PBEsol predicts that Al2GaSb3 (Imm2) (remark: doubtful) has a static dielectric constant of 15. PBE gives Fe2Pt (P-3m1) a density of 12.49 g/cm³, a lattice constant a of 2.760 Å, a lattice constant c of 6.182 Å and a mean distance from the Fe site to its 12 nearest neighbours of 2.664 Å. r²SCAN gives Co4GeSi (P-6m2) (remark: doubtful: it includes the strain energy of another functional's geometry) a formation energy of 0.0 eV per atom. PBEsol gives fluorite-type NiSi2 (P = 4 GPa) (remark: without LO-TO splitting) a highest zone-center phonon of 346 cm⁻¹. PET-OMat-S (machine-learned potential) predicts that C (Fd-3m) has a bulk modulus of 424 GPa. Experiment gives C (Fd-3m) a bulk modulus of 443 GPa (diamond, polycrystal, CVD diamond). PBEsol gives fluorite-type AuGa2 a volume of 19 Å³ per atom. When it is measured, the volume is 18.57 Å³/atom (diffraction). PBEsol predicts that fluorite-type CoSi2 (Fm-3m) (P = 6 GPa) has a density of states within about 0.2 eV of the Fermi level of 0.326 states/eV per atom, a mean Fermi velocity of 7.747 10⁵ m/s, a Drude plasma energy (mean over directions) of 6.593 eV and a resistivity times mean free path, ρλ (mean over directions) of 9.048 10⁻¹⁶ Ω m². As measured, CoSi2 (Fm-3m) at ambient pressure has a plasma energy of 5.8 eV (optical). optB88-vdW gives MoO8Pb2W (I-4) an electron effective mass of 1.12 electron masses. PBE gives N2NbTa (P-6) (-4.5% axial strain in the [0001] direction) a volume of 11 Å³ per atom. HSE06 predicts that C14GeSn (P-4m2) (+1% equibiaxial strain in (001), other strain components zero) has a calculated smallest direct gap of 2.846 eV. AM05 predicts that C2HfNb (P4/mmm) has a formation energy of -0.8 eV per atom. revPBE+D3(BJ) predicts that Bi-I ([1-100], [0001] shear strain component = +4.5%) has an energy relative to the unstrained cell of 6.078 meV/atom and a shear stress of 1.225 GPa. LDA gives HfSnSe3Te (Cm) a density of states within about 0.2 eV of the Fermi level of 0.309 states/eV per atom. PBEsol gives FeLi2S3 (C2/m) a density of states within about 0.4 eV of the Fermi level of 0.538 states/eV per atom, a spin polarisation near the Fermi level of -67.98 % and a largest spin moment on one atom of 1.638 μB. PBEsol gives rutile F2Fe (P42/mnm) (+1% axial strain in the [001] direction) a largest spin moment on one atom of 3.490 μB, an energy relative to the unstrained cell of 0.202 meV/atom and a uniaxial stress, positive in tension of 1.082 GPa. In experiments on unstrained F2Fe (P42/mnm), the ordered moment is 4 μB (for Fe, 23 K). WC predicts that B1 NY has a formation energy of -2.1 eV per atom. When NY (Fm-3m) is measured, the formation enthalpy is -299.2 kJ/mol, or -1.551 eV/atom (cubic, 298 K). PBE gives AlGaN2 (P3m1) an electron effective mass of 0.25 electron masses. PBEsol gives Ba2O9SrTi3 (Pmm2) (remark: doubtful: the cell's symmetry or starting geometry may have kept it from a lower structure) a calculated band gap of 1.7 eV. SevenNet-l3i5 (machine-learned potential) predicts that F3RbSn (Pm-3m) (at the lattice parameters of CsSnF3) has a lowest optical phonon at the zone centre (negative if imaginary) of -132.5 cm⁻¹. r²SCAN predicts that FeO6Pb2Ta (Fm-3m) (+2% axial strain in the [111] direction) (remark: not the ground state) has a lattice constant a of 8.025 Å, a density of 9.607 g/cm³, a mean distance to the nearest neighbour of 2.157 Å, a shortest distance from Ta to its first shell of neighbours of 1.988 Å, a longest distance from Ta to its first shell of neighbours of 1.988 Å and a mean transverse strain of -0.566 %. rev-vdW-DF2 predicts that Al3B5N8 (C2) ((100) in-plane biaxial strain of +3%) has a lattice constant a of 10.94 Å, a lattice constant b of 4.802 Å, a lattice constant c of 5.637 Å, a density of 2.852 g/cm³, a mean distance to the nearest neighbour of 1.567 Å and a shortest distance from B to its first shell of neighbours of 1.467 Å. PBEsol gives AlGa2InO6 (Cm) ((010) in-plane biaxial strain of -0.75%) a lattice constant a of 12.16 Å, a lattice constant b of 3.107 Å, a lattice constant c of 5.991 Å, a density of 5.700 g/cm³, a mean distance to the nearest neighbour of 1.877 Å and a shortest distance from O to its first shell of neighbours of 1.829 Å. vdW-DF predicts that CdO6Sn5 (Cm) (remark: doubtful: it includes the strain energy of another functional's geometry) has a formation energy of -1.2 eV per atom. LDA gives hcp Ag ((0001) in-plane biaxial strain of -3%) a lattice constant a of 2.749 Å, a lattice constant c of 4.765 Å, a density of 11.49 g/cm³, a mean distance to the nearest neighbour of 2.749 Å, a shortest distance from Ag to its first shell of neighbours of 2.749 Å and a longest distance from Ag to its first shell of neighbours of 2.863 Å. In the lab, unstrained Ag (Fm-3m) shows a density of 10.49 g/cm³ (at STP). In the lab, unstrained Ag (P63/mmc) shows a = 2.93, c = 4.79 Å (diffraction). rev-vdW-DF2 predicts that CuTlAsCl (P3m1) (at 2 GPa) (remark: doubtful) has a density of states within about 0.2 eV of the Fermi level of 0.724 states/eV per atom and a mean Fermi velocity of 3.269 10⁵ m/s. PET-OMAD-S+D3(BJ) (machine-learned potential) predicts that STeZn2 (P-4m2) has a volume of 23 Å³ per atom. PBEsol gives zinc-blende InN ((001) in-plane biaxial strain of -2%) an energy relative to the unstrained cell of 5.701 meV/atom and a mean in-plane stress, positive in tension of -2.873 GPa. PBEsol gives AlB2GaN4 (P3m1) ((0001) in-plane biaxial strain of -4.5%) a lattice constant a of 2.727 Å, a lattice constant c of 19.20 Å, a density of 4.684 g/cm³, a mean distance to the nearest neighbour of 1.655 Å, a shortest distance from Al to its first shell of neighbours of 1.765 Å and a longest distance from Al to its first shell of neighbours of 1.889 Å. LDA predicts that wurtzite InSb ((11-20) in-plane biaxial strain of +3%) has a volume of 35 Å³ per atom. When unstrained InSb (F-43m) is measured, the volume is 33.85 Å³/atom (diffraction). PBE gives Hf3N7Ti4 (R-3m) (P = 4 GPa) a change in volume of -1.447 %. PET-OMat-S (machine-learned potential) gives Hf3Si4Zr (Pmm2) (remark: doubtful: it relaxed to a cell whose proportions differ from the given one's by over 8%) a volume of 18 Å³ per atom. PBEsol gives N2WZr (R-3m) a density of states within about 0.2 eV of the Fermi level of 0.460 states/eV per atom and a mean Fermi velocity of 6.086 10⁵ m/s.